Computed values

3R-TaS2 was studied in rev-vdW-DF2, where its average volume per atom equals 19 Å³/atom. In experiments on TaS2 (Fmm2), the volume is 35.06 Å³/atom (diffraction).

Within HSEsol, AlLiS2 (space group Pmc21) is found to have an average volume per atom of 19 Å³/atom.

BaBeBF7 (space group P21) was studied in DFT (r2SCAN), where its average volume per atom equals 13 Å³/atom.

TaCl (space group P63/m) was studied in r²SCAN+rVV10, where its average volume per atom equals 23 Å³/atom.

NiLaC2 (space group Amm2) was studied in DFT-PBE, where its average volume per atom equals 14 Å³/atom.

GaInO3 (space group Pnma) (ISPIN = 1) was studied in DFT-PBE, where its average volume per atom equals 11 Å³/atom. In the lab, GaInO3 (P63/mmc) shows a volume of 11.42 Å³/atom (diffraction).

CaB4O7 (space group Pmn21) was studied in hybrid DFT (HSE06), where its average volume per atom equals 8 Å³/atom.

ordered In0.5Al0.5F2 (space group P-421m) was studied in r²SCAN+rVV10, where its average volume per atom equals 13 Å³/atom.

Ni2Co2MgLa (space group Imm2) was studied in DFT (r2SCAN), where its average volume per atom equals 15 Å³/atom.

Within DFT (r2SCAN), Cu2MnFeS4 (space group I-42m) is found to have an average volume per atom of 19 Å³/atom.

Within DFT (r2SCAN), WRe2B (space group Pnma) is found to have an average volume per atom of 13 Å³/atom.

Ga2Ir4Ca (space group P42/mnm) was studied in DFT (r2SCAN), where its average volume per atom equals 17 Å³/atom.

baddeleyite-type HfO2 (ISPIN = 1) was studied in r²SCAN+U, where its average volume per atom equals 12 Å³/atom. Experiment gives HfO2 (P21/c) a volume of 11.53 Å³/atom (diffraction).

Al2MgSb2Te (space group Imm2) was studied in HSEsol, where its average volume per atom equals 30 Å³/atom.

Li4N4C (space group P4/mmm) was studied in DFT (r2SCAN), where its average volume per atom equals 11 Å³/atom.

Within DFT (r2SCAN), SrCa2N2 (space group P-3m1) is found to have an average volume per atom of 18 Å³/atom.

Au2RbBr5Cl2 (space group C2/c) was studied in r²SCAN+rVV10, where its average volume per atom equals 31 Å³/atom.

CdXe2Br2 (space group P-3m1) was studied in r²SCAN+rVV10, where its average volume per atom equals 38 Å³/atom.

CrHfS2 (space group Cmcm) was studied in DFT (r2SCAN), where its average volume per atom equals 17 Å³/atom.

Within DFT (r2SCAN), PbNiY (space group Pnma) is found to have an average volume per atom of 21 Å³/atom.

CeNiOs2B2 (space group Cmmm) was studied in DFT (r2SCAN), where its average volume per atom equals 13 Å³/atom.

Sc3NiAl3Ge2 (space group P-62m) was studied in DFT (r2SCAN), where its average volume per atom equals 17 Å³/atom.

TiO2 (space group P6222) was studied in hybrid DFT (HSE06), where its average volume per atom equals 20 Å³/atom. Measurements on TiO2 (P42/mnm) find a volume of 10.39 Å³/atom (diffraction).

Co2Mn (space group Fd-3m) was studied in DFT-PBE, where its average volume per atom equals 12 Å³/atom.

ZrTaAlB6 (space group P-6m2) was studied in DFT (r2SCAN), where its average volume per atom equals 9 Å³/atom.

Within r²SCAN+rVV10, Cs2PbLa2S5 (space group R3m) is found to have an average volume per atom of 31 Å³/atom.

NaTaB2O6 (space group R-3) was studied in hybrid DFT (HSE06), where its average volume per atom equals 11 Å³/atom.

In2MgTe4 (space group R-3m) was studied in r²SCAN+rVV10, where its average volume per atom equals 34 Å³/atom.

CrO (space group I4/mmm) was studied in DFT (r2SCAN), where its average volume per atom equals 10 Å³/atom.

Within r²SCANh, CuCa2O2F2 (space group I4/mmm) is found to have an average volume per atom of 12 Å³/atom.

Within DFT (r2SCAN), CuBaSeF (space group P4/nmm) is found to have an average volume per atom of 20 Å³/atom.

Within DFT-PBE, B32 CdLi is found to have an average volume per atom of 19 Å³/atom.